Compound & Symmetry & Case & Theory & Remark & Result & expt. \\
\hline
AlBP$_{2}$ & R3m & at p = 6 GPa & DFT (PBEsol) & - & volume 15.0 Å³ per atom & - \\
InGaTe$_{2}$ & Cm & - & rev-vdW-DF2 & - & volume 30.1 Å³ per atom & - \\
YGaN$_{2}$ & P$\bar{4}$m2 & +1% uniaxial deformation along [100] & DFT (PBEsol) & - & volume 14.5 Å³ per atom & - \\
CdHgZn$_{2}$S$_{4}$ & R3m & -4.5% uniaxial deformation along [11$\bar{2}$0] & DFT (PBEsol) & without LO-TO splitting & highest zone-center phonon 336 cm⁻¹ & - \\
Cd$_{4}$Pb$_{2}$Se$_{3}$STe$_{2}$ & C2 & - & DFT (r2SCAN) & - & electron effective mass 0.34 electron masses & - \\
In$_{2}$SnS$_{5}$ & P1 & - & DFT (PBEsol) & - & lattice constant a 6.307 Å; lattice constant b 6.363 Å; lattice constant c 6.656 Å; density 3.659 g/cm³; mean distance to the nearest neighbour 2.404 Å; mean distance from S to its 2 nearest neighbours 2.449 Å & - \\
TaNbRh4Al6 & I4/mmm & - & rev-vdW-DF2 & - & density of states within about 0.4 eV of the Fermi level 0.377 states/eV per atom & - \\
Ru$_{3}$Pt$_{2}$Ni & P4/mmm & - & mBEEF & - & calculated band gap 0.00 eV & - \\
calcium metaniobate (CaNb$_{2}$O$_{6}$) & C2/m & - & DFT (r2SCAN) & without LO-TO splitting & highest zone-center phonon 862 cm⁻¹ & CaNb2O6 (Pbcn): highest zone-centre phonon = 904 cm⁻¹ (powder, FT-Raman at room temperature) \\
titanium diboride (TiB$_{2}$) & I4$_{1}$/amd & - & LAK & - & formation energy -1.06 eV per atom & TiB2 (P6/mmm): formation enthalpy = -76.6 kcal/mol, or -1.11 eV/atom (298 K, recommended from two calorimetric studies) \\
Mg5TiAl2 & C222 & - & PBEsol+DMFT & - & largest lasting moment of a d shell in the paramagnet 0.836 μB; largest instantaneous moment of a d shell 1.924 μB; mass enhancement of the quasiparticles 1.391 & - \\
Hf2ZrRh & P4/mmm & -0.8% uniaxial strain along [110] & hybrid DFT (HSE06) & - & lowest optical phonon at the zone centre (negative if imaginary) 78.02 cm⁻¹ & - \\
LuTaN$_{2}$ & P6$_{3}$/mmc & - & hybrid DFT (HSE06) & - & bulk modulus 279 GPa & - \\
Hg$_{4}$CdSe$_{4}$Te & Imm2 & - & r2SCAN+rVV10 & - & calculated band gap 0.00 eV & - \\
GaPOSe$_{3}$ & P1 & - & r2SCAN+D3(BJ) & doubtful & hole mass (harmonic mean over directions) 1.190 m_e & - \\
TiTaW$_{2}$Si$_{2}$ & Fmm2 & - & DFT (PBEsol) & - & lowest optical phonon at the zone centre (negative if imaginary) 106.2 cm⁻¹; electron-phonon coupling constant λ 0.637; electrons' mean free path at 300 K 2.781 nm & - \\
Na$_{2}$MnSnBr$_{6}$ & R3 & - & hybrid DFT (HSE06) & - & lowest optical phonon at the zone centre (negative if imaginary) 48.76 cm⁻¹ & - \\
Zr$_{2}$N$_{2}$Te & P6$_{3}$/mmc & (0001) plane strained biaxially by +2% & rev-vdW-DF2 & - & density of states within about 0.2 eV of the Fermi level 0.100 states/eV per atom & - \\
SrCF & C2/m & - & DFT (r2SCAN) & - & lowest optical phonon at the zone centre (negative if imaginary) 79.78 cm⁻¹; mean electronic relative permittivity 2.712; long-wavelength refractive index (mean over directions) 1.647 & - \\
V2AlC MAX phase & P63/mmc & +4.5% uniaxial strain along [1-100] & hybrid DFT (HSE06) & without LO-TO splitting & highest zone-center phonon 724 cm⁻¹ & - \\
Sr5CaO6 & C2/m & - & r2SCAN+D3(BJ)-ATM & - & formation energy -3.06 eV per atom & - \\
Pb$_{2}$CdS$_{3}$ & Immm & (001) plane strained biaxially by +4.5% & DFT (PBEsol) & without LO-TO splitting & highest zone-center phonon 226 cm⁻¹ & - \\
FePd$_{3}$ & I4/mmm & - & EAM (force field) & - & shear modulus (Hill average) 56.00 GPa; Young's modulus (Hill average) 153.6 GPa; elastic constant C11 240.7 GPa; elastic constant C12 178.7 GPa; elastic constant C13 177.8 GPa; elastic constant C33 237.5 GPa & - \\
InGa2Al3P6 & P3m1 & - & optB88-vdW & - & electron effective mass 0.14 electron masses & - \\